Simulation summary

At the DFT (r2SCAN) level, the (001) surface of CuAl3P2Se2 (space group P-4m2) (remark: may be polar) shows a surface energy per unit area of 1.22 J/m2. At the DFT-PBEsol level, SrLaAu3 (space group Cmcm) shows a shear modulus μ of 20 GPa and an elastic modulus (E) of 55 GPa. At the DFT (r2SCAN) level, orthorhombic Ti₄BeN₂ (space group Cmcm) shows an incompressibility of 196 GPa. At the DFT (r2SCAN) level, cubic Ti₃Zn₃C (space group Fd3̄m) shows a density of 6.15 g cm⁻³, an energy above the convex hull of competing phases of -11 meV per atom, an atomisation energy per atom of 4.25 eV atom⁻¹ and a DOS at EF of 0.52 per eV per atom. At the DFT (r2SCAN) level, the (101̄2) hexagonal Y₅Ge₃ surface (space group P6₃/mcm) shows a work function Φ of 3.40 eV. At the hybrid DFT (HSE06) level, Cu2HgGeTe2Se2 (space group C2) shows a calculated bandgap energy of 0.42 eV. According to r²SCAN+DMFT at 600 K with a fixed double counting, paramagnetic, Fe7Pt (space group Im-3m) has an Eg (DMFT, paramagnetic) of 0.0 eV, a largest instantaneous local magnetic moment along one axis from DMFT of 2.54 μB and a maximum persistent local magnetic moment along one axis in the paramagnetic state (DMFT) of 2.18 μB. According to hybrid DFT (HSE06), cubic Rb₂KAsBr₆ (space group Fm3̄m) has a calculated bandgap energy of 3.68 eV. At the r²SCAN+DMFT at 600 K with a fixed double counting, paramagnetic level, beta1-NiZn (space group P4/mmm) shows an Eg (DMFT, paramagnetic) of 0.0 eV, a DMFT quasiparticle mass enhancement m*/mb of 1.20, a DMFT Sommerfeld coefficient Cel/T per formula unit of 1.4 mJ/(mol K²) and a maximum persistent local magnetic moment along one axis in the paramagnetic state (DMFT) of 0.00 μB. According to DFT (r2SCAN), the (103) orthorhombic HfVTc surface (space group Imma) has a work function Φ of 3.93 eV. According to r²SCAN+rVV10, at 300 K with vibrations, AlN (space group F-43m) has a r2SCAN volume at 300 K including vibrational effects of 10.49 Å3/atom. Measurements on AlN (P63mc) find a volume of 10.43 Å³/atom (diffraction). According to DFT (r2SCAN), V13Rh3 (space group Amm2) has a shear modulus μ of 82 GPa and an elastic modulus (E) of 218 GPa. At the DFT (r2SCAN) level, the (20-21) surface of SrMg2Sb2 (space group P-3m1) shows a surface energy per unit area of 0.59 J/m2. At the G₀W₀@HSE06 level, orthorhombic Ba(BF₄)F (space group Pmn2₁) shows a minimum direct G0W0 band gap (HSE06 starting point) of 12.71 eV and an Eg^dir − Eg (HSE06+G0W0) of 0.00 eV. According to hybrid DFT (HSE06), rhombohedral LiFeGeO₄ (space group R3) has a volume per atom of 12.8 Å3/atom. According to DFT (r2SCAN), MgBeS2 (space group I-42d) has an incompressibility of 76 GPa.